Computed values

PBEsol gives Al₄Te (No. 137) a theoretical density of 3.774 g/cm3, an average distance from each atom to its closest neighbor of 2.650 Å, a unit-cell parameter a of 6.085 Å, a lattice parameter c of 5.597 Å and an Al-site bond length averaged over the 7 nearest neighbours of 2.990 Å.
rigid-ion Morse (force field) predicts that BaSr₂Ge₃O₉ (No. 123) has a Voigt–Reuss–Hill shear modulus of 103.9 GPa, a Hill-averaged Young's modulus of 264.9 GPa, a C11 of 272.1 GPa, a C12 of 161.3 GPa, a C13 of 157.7 GPa and a C33 of 266.4 GPa.
PBE gives A15 V3Pt (Pm-3n) (+1.5% biaxial strain in the (110) plane) a theoretical density of 10.21 g/cm3, an average distance from each atom to its closest neighbor of 2.478 Å, a shortest center-to-vertex distance in the Pt coordination polyhedron of 2.674 Å, a longest Pt bond length in the first coordination shell of 2.720 Å and an ε_zz (z normal to the (110) plane) of -1.285 %.
PBEsol gives AuSbO₂ (No. 156) a theoretical density of 8.951 g/cm3, an average distance from each atom to its closest neighbor of 2.129 Å, a unit-cell parameter a of 3.831 Å, a lattice parameter c of 5.118 Å and a Sb-site bond length averaged over the 4 nearest neighbours of 2.152 Å.
PBEsol predicts that Bi₂Sb (No. 12) (-1% uniaxial deformation along [001]) (remark: doubtful) has a density of states within about 0.2 eV of the Fermi energy of 0.105 states/eV per atom.
r²SCAN predicts that epsilon-titanium hydride (No. 139) (remark: without LO-TO splitting) has a highest phonon wavenumber at q = 0 (without LO–TO splitting) of 1408 cm-1.
r²SCAN gives Ge3C (P-6m2) (remark: without LO-TO splitting) a highest phonon wavenumber at q = 0 (without LO–TO splitting) of 783 cm-1.
HSE06@PBE gives ordered Ca₀.₂₅Ba₀.₇₅O₂ (No. 148) a calculated band gap of 4.60 eV.
PBEsol predicts that V₂F (No. 69) has a theoretical density of 5.602 g/cm3, an average distance from each atom to its closest neighbor of 1.910 Å, a unit-cell parameter a of 3.083 Å, a unit-cell parameter b of 3.917 Å, a lattice parameter c of 11.87 Å and an average V-site bond length (first coordination sphere) of 1.910 Å.
PET-OMAD-S (machine-learned potential) gives Sc3Ga2N5 (C2/m) a frequency of the lowest Γ-point optical mode (negative values denote imaginary frequencies) of 108.3 cm-1.
LDA predicts that InBPAs (No. 160) has a frequency of the lowest Γ-point optical mode (negative values denote imaginary frequencies) of 69.74 cm-1.
PBEsol predicts that WMo₆ (No. 148) (under biaxial strain of -3% in the (0001) plane) has a mean atomic volume of 15.0 A^3/atom.
LDA predicts that Ga₄Al₂SbPAs₄ (No. 5) (under biaxial strain of -2% in the (001) plane) has a conduction-band effective mass of 0.06 m0.
PET-OMat-S (machine-learned potential) gives Mo₃Ni (No. 221) a mean atomic volume of 14.5 A^3/atom.
PBE gives CoCu (No. 156) (under biaxial strain of -0.75% in the (0001) plane) an ε_zz (z normal to the (0001) plane) of 0.445 %.
r²SCAN predicts that LiNbBr3 (P63/mmc) has an enthalpy of formation of -1.05 eV per atom.
PBE gives CuBiO₂ (No. 156) (under 4 GPa) a conduction-band effective mass of 0.52 m0.
PBE+D3(BJ) gives ReWS₄ (No. 187) (fixed TaWS₄ cell) a density of states within about 0.2 eV of the Fermi energy of 0.487 states/eV per atom, a spin polarization near the Fermi level of 17.22 % and a maximum local spin moment of 0.424 μB.
PBEsol predicts that TaBGe₂ (No. 160) has a theoretical density of 9.307 g/cm3, an average distance from each atom to its closest neighbor of 2.371 Å, a unit-cell parameter a of 3.186 Å, a lattice parameter c of 20.52 Å and a Ta-site bond length averaged over the 3 nearest neighbours of 2.275 Å.
PBE predicts that TiPdSi₂ (No. 31) has a unit-cell parameter a of 3.916 Å, a unit-cell parameter b of 5.873 Å, a lattice parameter c of 5.083 Å, a theoretical density of 5.980 g/cm3, an average distance from each atom to its closest neighbor of 2.549 Å and a shortest center-to-vertex distance in the Ti coordination polyhedron of 2.608 Å.
Experimentally, ZnTe (cubic ZnS type, F-43m) has a bulk modulus of 51 GPa (mean cation polyhedral modulus, equals crystal's by symmetry). Stillinger-Weber (force field) predicts that wurtzite ZnTe (P63mc) has a bulk modulus of 51 GPa.
SevenNet-l3i5+D3(BJ) (machine-learned potential) gives hafnium germanate (No. 115) a frequency of the lowest Γ-point optical mode (negative values denote imaginary frequencies) of -104.1 cm-1.
PBE gives SnGe₂Si₃N₈ (No. 6) (under biaxial strain of +2.4% in the (001) plane) (remark: doubtful) a hole effective mass m_h* harmonically averaged over directions of 1.361 m0.
PBE predicts that TiReSe₄ (No. 187) has a net magnetization of 0.09 μB/atom.
MACE-MPA-0 (machine-learned potential) predicts that Au3Cu3Sn5In (P3m1) has a frequency of the lowest Γ-point optical mode (negative values denote imaginary frequencies) of 28.70 cm-1.
PBEsol predicts that SnCdS₂ (No. 99) (remark: doubtful) has a density of states within about 0.2 eV of the Fermi energy of 0.145 states/eV per atom.
Measurements on BP (F-43m) find a highest zone-centre phonon of 794 cm⁻¹ (zinc blende, 300 K, Raman scattering). GFN1-xTB (tight binding) gives zinc blende boron phosphide (remark: without LO-TO splitting) a highest phonon wavenumber at q = 0 (without LO–TO splitting) of 783 cm-1.
PBE gives rock salt hafnium nitride (under 5 GPa) a density of states within about 0.2 eV of the Fermi energy of 0.307 states/eV per atom and a Fermi velocity averaged over the Fermi surface of 10.76 10⁵ m/s.
As measured, unstrained Ta2O5 (phase not stated) has a band gap of 3.85 eV (crystalline). HSE06@PBE gives tantalum pentoxide (No. 65) (+1% uniaxial deformation along [010]) a calculated band gap of 3.98 eV.
PBEsol predicts that BaAl2HfO6 (I-42m) (on the lattice of SrAl2HfO6) has a calculated minimum direct energy gap of 3.410 eV.
r²SCAN gives NiSc (No. 221) a Fermi velocity averaged over the Fermi surface of 6.517 10⁵ m/s.
PBE+D3(BJ) predicts that arsenic triselenide (No. 12) (uniaxially strained by +2% along [001], zero transverse strain) has an average distance from each atom to its closest neighbor of 2.536 Å, a shortest center-to-vertex distance in the As coordination polyhedron of 2.461 Å and a longest As bond length in the first coordination shell of 2.792 Å.